Computed values

| compound | space group | system | functional | remark | result | experimental value |
|---|---|---|---|---|---|---|
| Ge2Pt2Th | P4/nmm | - | r2SCAN | - | computed Eg 0.00 eV | - |
| zinc cyanamide | I-4m2 | - | r2SCAN | - | electron effective mass 0.67 mₑ | - |
| AuNaS2 | C2/m | - | r2SCAN+rVV10 | - | lowest Γ-point optical vibrational wavenumber 109 1/cm; highest phonon frequency at Γ with the non-analytical term correction 363 1/cm | - |
| TlGaSn2Se6 | P1 | - | r2SCAN+rVV10 | - | static dielectric constant κ 16.9 | - |
| Nd2O9Ti3 | Pnma | - | r2SCAN | - | mean atomic volume 12.2 A^3/atom | - |
| AuClS | P21/c | - | r2SCAN | - | optical dielectric constant 7.12 | - |
| Mn2N2Sr | P-3m1 | - | r2SCAN | - | magnetic moment per atom 0.00 μB per atom | - |
| Cl2HK | I4/mcm | - | LDA | - | 1/α at 30.4 nm (TDDFT) 90.4 nm; 1/α at 58.4 nm (TDDFT) 12.4 nm; R(30.4 nm) from TDDFT 0.48 %; R(58.4 nm) from TDDFT 4.7 %; absorption length ratio L_abs(30.4 nm)/L_abs(58.4 nm) 7.3 | - |
| NaP2RbZn2 | Pmma | - | r2SCAN+rVV10 | - | mean atomic volume 23.2 A^3/atom | - |
| beta-Si3N4 | P63/m | - | r2SCAN+rVV10 with independent particles and HSE06's gap | - | ε∞ (IPA) 3.83; V-number 55.1; polarization-dependent absorption edge shift 0.29 eV; absorption coefficient at 589 nm 0.00 per μm | electronic permittivity 4 |
| Ca3SbP | Pnma | - | HSE06 | - | computed smallest valence-to-conduction band separation at the same k-point 1.74 eV; ρ 2.95 g/cm³; energy relative to the most stable decomposition products -21 meV atom⁻¹ | - |
| Zr11TiO24 | P1 | - | r2SCAN | without LO-TO splitting | top zone-centre optical mode 739 1/cm | - |
| Cd5RuSc4 | P4/m | - | r2SCAN | - | ρ 6.81 g/cm³; energy relative to the most stable decomposition products 43 meV atom⁻¹; cohesive energy (E_coh) 3.12 eV atom⁻¹; Fermi-level density of states 0.54 per eV per atom | - |
| C3GaHfNb3 | P3m1 | - | r2SCAN | - | mean atomic volume 13.1 A^3/atom | - |
| Ga3P2Si5 | I-4m2 | - | PBEsol | - | fully quasi-harmonic average linear thermal expansivity at 300 K using the PBEsol functional 3.4 ppm/°C; fraction of the positive thermal expansion canceled by negative-Grüneisen modes at 300 K (PBEsol) 39 % | - |
| Cs2SeI6 | Fm-3m | - | r2SCAN+rVV10 | - | mean atomic volume 41.7 A^3/atom | - |
| stannous sulfate | Pnma | - | HSE06 | - | mean atomic volume 16.4 A^3/atom | volume 13.87 Å³/atom (diffraction) |
| BBeH6Li | P1 | - | PBE | - | formation energy from the elements -0.16 eV atom⁻¹ | - |
| NaRb2Sb2Y | P-4m2 | temperature: 300 | self-consistent phonons (a learned potential corrected by r2SCAN+rVV10, on DFT's structure as the potential relaxed it when warm) | - | lowest static phonon frequency in the supercell at 300 K (SCPH, r2SCAN-corrected potential) 19 1/cm; static frequency of the softest cell-doubling mode at 300 K (SCPH, r2SCAN-corrected potential) 19 1/cm; static ω(Γ) of the lowest optical branch at T = 300 K (SCPH, ML potential corrected to r2SCAN) 53 1/cm; static frequency of the lowest zone-center optical phonon, if polar, at 300 K (SCPH, r2SCAN-corrected potential) 53 1/cm; degree of anharmonicity at 300 K (SCPH, machine-learned potential corrected to r2SCAN+rVV10) 0.23; SCPH atomic volume at 300 K using an r2SCAN-corrected potential 38.31 A^3/atom | - |
| P4Sr3W | I-43m | - | PBE, averaged at 300 K | - | direction-averaged hole mass 0.48 mₑ | - |
| Nb5SSe | I4mm | - | r2SCAN | - | magnetic moment per atom 0.00 μB per atom | - |
| F23Hg6Na3Sn4 | Cm | - | HSE06 | - | computed smallest valence-to-conduction band separation at the same k-point 3.62 eV | - |
| CsK2O4Rb | P-3m1 | - | r2SCAN | - | formation energy from the elements -1.13 eV atom⁻¹ | - |
| AgAl2AsTe2 | I-4m2 | - | r2SCAN+rVV10 | - | formation energy from the elements -0.43 eV atom⁻¹ | - |
| AgKO | I4/mmm | carriers: holes | full matrix elements in PBEsol, on HSE06's bands | - | full-matrix-element hole mobility 2 cm2/V·s | - |
| Cl2Hf2N | R-3m | wavelength: 633, thickness: 10 | r2SCAN, for the best-conducting or the mean polarisation | - | Epl of the lowest plasmon mode (best-conducting or average polarization) 21.90 eV | - |
| Al4Au4Na | I422 | - | PBEsol | - | formation energy from the elements -0.44 eV atom⁻¹ | - |
| AuRa | Pm-3m | - | anisotropic Eliashberg theory in PBEsol | - | superconducting transition temperature from anisotropic Eliashberg theory 0.9 K | - |
| CY3Zn | Cmcm | wavelength: 532, thickness: 10 | PBEsol, from the optical spectrum | - | ωp,intra 2.37 eV | - |
| CCr3Nb3 | Fd-3m | - | r2SCAN | - | magnetic moment per atom 0.00 μB per atom | - |
| AgCdITe | R3m | - | r2SCAN | - | clamped-ion permittivity ε∞ computed with the r2SCAN functional 6.05 | - |
| Rb3Ta(O2)4 | I-42m | - | DD-r2SCANH with spin-orbit coupling | - | excess of the smallest direct bandgap over the fundamental bandgap at the DD-r2SCANH level 0.16 eV | - |